At the MACE-MPA-0 (machine-learned potential) level, cubic Cu7LuO12 (space group Im-3, #204) shows a cell volume per atom of 9.8 Å3/atom.
At the PBEsol level, tetragonal AgPt6Zr (space group P4/mmm, #123) (-1.2% equibiaxial strain in (001)) shows a cell volume per atom of 15.5 Å3/atom.
According to SevenNet-l3i5 (machine-learned potential), tetragonal Fe3Ni4W (space group I4/mmm, #139) (at 8 gigapascals) has a cell volume per atom of 11.3 Å3/atom.
According to PBEsol, ScPdCu3Ni (space group R3m) has a cell volume per atom of 13.0 Å3/atom.
Experiment gives Al2Ti (Cmmm) at ambient pressure a volume of 16.09 Å³/atom (diffraction). At the SOGGA level, HfGa2-type Al2Ti (at 15 gigapascals) shows a cell volume per atom of 14.0 Å3/atom.
According to PET-MAD-S 1.6 (machine-learned potential), SiGe3 (space group P3m1) (+3% biaxial strain in the (0001) plane) has a cell volume per atom of 23.2 Å3/atom.
At the GFN1-xTB (tight binding) level, Sn3Si4Ge7 (space group R3m) (R3m order with 14% unlike pairs) shows a cell volume per atom of 25.2 Å3/atom.
According to GAM, tetragonal AgMnTe4Tl2 (space group I-42m, #121) has a cell volume per atom of 40.1 Å3/atom.
At the r²SCAN+rVV10 level, ScV2Ga4 (space group I4/mmm) shows a cell volume per atom of 15.2 Å3/atom.
At the LDA level, monoclinic Ag3CoCu2 (space group C2/m, #12) (parallel magnetic moments) shows a cell volume per atom of 13.5 Å3/atom.
At the r²SCAN level, monoclinic ordered Ti2In0.5Ga0.5 (space group C2/m, #12) shows a cell volume per atom of 17.3 Å3/atom.
At the r²SCAN level, orthorhombic AlCo2Cu2Ni (space group Imm2, #44) shows a cell volume per atom of 11.6 Å3/atom.